{"formula": "TiVO4", "sg": "Pmma", "case": "(110) facet, film 6.6 angstroms in thickness", "xc": "r2SCAN meta-GGA", "theoretical bandgap [eV]": 0.00}
{"formula": "Ti2Cu3Al", "sg": "Cmmm", "case": "(100) facet, film 4.1 angstroms in thickness", "xc": "DFT (PBEsol)", "theoretical bandgap [eV]": 0.00}
{"formula": "AuAsO3", "sg": "C2/m", "case": "(100) facet, film 4.8 angstroms in thickness", "xc": "HSE06 hybrid DFT", "theoretical bandgap [eV]": 2.40}
{"formula": "Rh5InAl4", "sg": "P4/mmm", "case": "(101) facet, film 8.7 angstroms in thickness", "xc": "HSE06 hybrid DFT", "theoretical bandgap [eV]": 0.00}
{"formula": "Mg2RhSi", "sg": "P6_3/mmc", "xc": "HSE03", "theoretical bandgap [eV]": 0.00}
{"formula": "Lu2Sc2HfN4", "sg": "Cm", "xc": "LAK", "theoretical bandgap [eV]": 0.00}
{"formula": "Pt", "xc": "HSE12s", "theoretical bandgap [eV]": 0.00, "lab value": "band gap 0 eV (a metal, no gap)"}
{"formula": "PdFeOTe", "sg": "P4/nmm", "case": "(101) surface, 7.0 Å film", "xc": "PBEsol+DMFT", "theoretical bandgap [eV]": 0.00}